When tetragonal perovskite monostrontium ruthenate (I4/mcm) (under uniaxial strain of +3% in the [110] direction, other dimensions fixed) is calculated with CHGNet 0.3.0 (machine-learned potential), the E(ε) − E(0) is 7.397 meV/atom and the axial stress under uniaxial loading (tensile positive) is 6.238 GPa.
When K2MnSe2O6 (R-3m) is calculated with r²SCAN, the largest local magnetic moment (spin contribution) is 4.570 μB.
We ran r²SCAN on InSc2AlN4 (P-4m2) (+1.5% biaxial strain in the (001) plane, other dimensions held) and found that its electron effective mass is 0.31 m0.
We ran PBE on PtPdSi2 (P2_1/m) (under uniaxial strain of -1.5% in the [100] direction, other dimensions fixed) and found that its near-Fermi-level density of states (DOS, window half-width ≈ 0.2 eV) is 0.233 states/eV per atom.
We ran PET-MAD-S 1.6 (machine-learned potential) on L12 Pt3Ga and found that its longitudinal wave speed c_L in a polycrystal is 4.091 km/s, its S-wave velocity of the polycrystalline material is 1.932 km/s and its Debye characteristic temperature from elastic data is 262.9 K.
When YLuSe2F2 (R-3m) is calculated with r²SCAN+D3(BJ), the electron effective mass is 0.51 m0.
We ran PBEsol on W2PtAl5 (P4/mmm) and found that its ΔE_f is -0.15 eV atom⁻¹.
When ordered Hf0.5Ti0.5Ge0.5Si1.5 (C2) (uniaxially strained by +1% along [100]) is calculated with r²SCAN, the near-Fermi-level density of states (DOS, window half-width ≈ 0.2 eV) is 0.319 states/eV per atom.
We ran PBEsol on zinc-blende cadmium monosulfide (F-43m) (remark: without LO-TO splitting) and found that its highest optical phonon frequency at Γ is 232 cm⁻¹. Measurements on CdS (F-43m) find a highest zone-centre phonon of 246 cm⁻¹ (film, 4.1 nm, 100 K, in situ resonant Raman).
We ran PBE on α-quartz silicon(IV) oxide (P3_221) and found that its shear modulus (VRH average) is 41.65 GPa, its Young's modulus (Voigt–Reuss–Hill average) is 86.46 GPa, its C11 is 81.12 GPa, its C12 is -1.17 GPa and its C13 is 8.18 GPa. Experiment gives it a shear modulus of 44.1 GPa (single crystal, Hill average of measured single-crystal constants), a Young's modulus of 95.6 GPa (single crystal, Hill average of measured single-crystal constants), a C11 of 86.8 GPa (α-quartz, single crystal, 293 K, ultrasonic), a C12 of 6.99 GPa (quartz, single crystal, constant electric field) and a C13 of 11.91 GPa (quartz, trigonal, single crystal, 298 K).
We ran PBEsol on Ba2ZrSnO6 (P4/mmm) (+0.5% (001) biaxial strain) (remark: doubtful) and found that its directional harmonic mean hole mass ⟨1/m_h*⟩⁻¹ is 1.166 m0.
We ran HSE06@PBE on ZrGeO4 (Cmmm) (+3% uniaxial strain along [100], other dimensions held) and found that its calculated lowest direct band-gap energy E_dir is 3.019 eV.
When α-elemental tin is calculated with r²SCAN, the crystal density is 5.576 g/cm3, the mean nearest-neighbour distance is 2.842 Å, the unit-cell edge length a is 6.564 Å and the mean distance d_avg of the 4 nearest atoms from the Sn site is 2.842 Å. When Sn (Fd-3m) is measured, the density is 5770 kg/m³ (grey, 298 K) and a = 6.46 Å (α).
We ran rev-vdW-DF2 on ZnCdGeO3 (P4mm) and found that its near-Fermi-level density of states (DOS, window half-width ≈ 0.4 eV) is 0.189 states/eV per atom.
When ordered Cd0.5Mg0.5SnO2 (Imm2) is calculated with PBE, the volume per atom is 18.2 A^3/atom.
When Ti2VPt (Fm-3m) is calculated with r²SCAN (remark: without LO-TO splitting), the highest optical phonon frequency at Γ is 249 cm⁻¹.
When ditantalum pentoxide (Ta2O5) (Pmmn) (+2.25% (010) biaxial strain) is calculated with PBE, the directional harmonic mean hole mass ⟨1/m_h*⟩⁻¹ is 2.442 m0, the E(ε) − E(0) is 11.68 meV/atom and the average in-plane normal stress (+ tensile, − compressive) is 5.768 GPa.
When BiSbSTe2 (Pm) (+2.25% (001) biaxial strain) is calculated with PBEsol, the first-shell Sb bond distance (max.) is 2.770 Å and the out-of-plane strain normal to (001) is -2.975 %.
When rutile TiO2 (P42/mnm) is calculated with LDA, the calculated lowest direct band-gap energy E_dir is 1.802 eV. As measured, it has a smallest direct gap of 3.2 eV (rutile).
When Co2Pt5NiSi8 (Cm) (uniaxially strained by +2% along [100]) is calculated with PBEsol, the calculated bandgap energy is 0.00 eV.
We ran r²SCAN on ordered NbTi3Si3.5Ge0.5 (Pmmm) (applied [100]–[010] shear of +0.75%) and found that its near-Fermi-level density of states (DOS, window half-width ≈ 0.4 eV) is 0.551 states/eV per atom, its E(ε) − E(0) is 0.183 meV/atom and its shearing stress (τ) is 0.520 GPa.
When wurtzite aluminium antimonide (P6_3mc) (-2.4% (11-20) biaxial strain) is calculated with HSE06@PBE, the calculated lowest direct band-gap energy E_dir is 1.265 eV. Experimentally, unstrained AlSb (F-43m) has a smallest direct gap of 2.2 eV (Gamma-point gap).
We ran r²SCAN on TiSiO4 (C2/m) (+1.5% uniaxial strain along [010]) and found that its electron effective mass is 1.33 m0.
When WHfS3Te (P3m1) is calculated with rev-vdW-DF2, the ΔE_f is -0.91 eV atom⁻¹.